N$_\text{S}$ in Zr$_{2}$CS MAX phase (12.5% N substitution) was studied in r²SCAN (remark: doubtful: the average over energy may be far from the value at the Fermi level itself, and can even change the other way), where its density of states within about 0.4 eV of the Fermi level equals 0.210 states/eV per atom. MgScZr$_{6}$Si$_{8}$ (C2) was studied in PBE, where its density of states within about 0.4 eV of the Fermi level equals 0.423 states/eV per atom and its energy of mixing from ScZr3Si4 and MgZr3Si4 in the Imm2 structure equals 7.489 meV/atom. Within r²SCAN, a neutral Rh-on-Ca antisite in CaRh2 (Fd-3m) (24-atom cell) is found to have a density of states within about 0.4 eV of the Fermi level of 0.974 states/eV per atom. NbV (Pm$\bar{3}$m) was studied in PBEsol, where its density of states within about 0.4 eV of the Fermi level equals 1.549 states/eV per atom, its shear modulus (Hill average) equals 19.86 GPa, its Young's modulus (Hill average) equals 57.54 GPa, its highest zone-centre vibration of the computed cell equals 245.8 cm⁻¹, its Drude plasma energy (mean over directions) equals 8.474 eV and its resistivity times mean free path, ρλ (mean over directions) equals 3.592 10⁻¹⁶ Ω m². Experiment gives NbV (alloy, Im-3m) a shear modulus of 39.7 GPa (Hill average of constants from in-situ neutron diffraction) and a Young's modulus of 109.7 GPa (Hill average of constants from in-situ neutron diffraction). LaTiO$_{3}$ (I4/mcm) was studied in PBE, where its density of states within about 0.4 eV of the Fermi level equals 0.476 states/eV per atom. TiTaC$_{2}$ (R$\bar{3}$m) was studied in PBE, where its density of states within about 0.4 eV of the Fermi level equals 0.280 states/eV per atom. V$_\text{W}^{0}$ in NbWSe$_{4}$ (P$\bar{6}$m2) (calculated in a cell of 24 atoms) was studied in PBE+D3(BJ), where its density of states within about 0.4 eV of the Fermi level equals 0.720 states/eV per atom. Within PBEsol, Pt$_\text{Ag}$ (site 2 of 2) in 4H hexagonal Ag (substitution level 1/36) is found to have a density of states within about 0.4 eV of the Fermi level of 0.299 states/eV per atom. Within LDA, Cd$_{4}$S$_{3}$O (Pm$\bar{3}$m) (remark: doubtful) is found to have a density of states within about 0.4 eV of the Fermi level of 0.076 states/eV per atom. Within r²SCAN, C$_\text{Cl}^{0}$ (site 1 of 2) in a sheet of Sc$_{4}$COCl$_{4}$ (calculated in a cell of 20 atoms) (remark: doubtful) is found to have a density of states within about 0.4 eV of the Fermi level of 0.175 states/eV per atom. O substituting for C in Zr2TaC (P63/mmc) (12.5% O) was studied in r²SCAN, where its density of states within about 0.4 eV of the Fermi level equals 0.766 states/eV per atom. HfMoN2 (P-6m2) was studied in revPBE, where its density of states within about 0.4 eV of the Fermi level equals 0.542 states/eV per atom.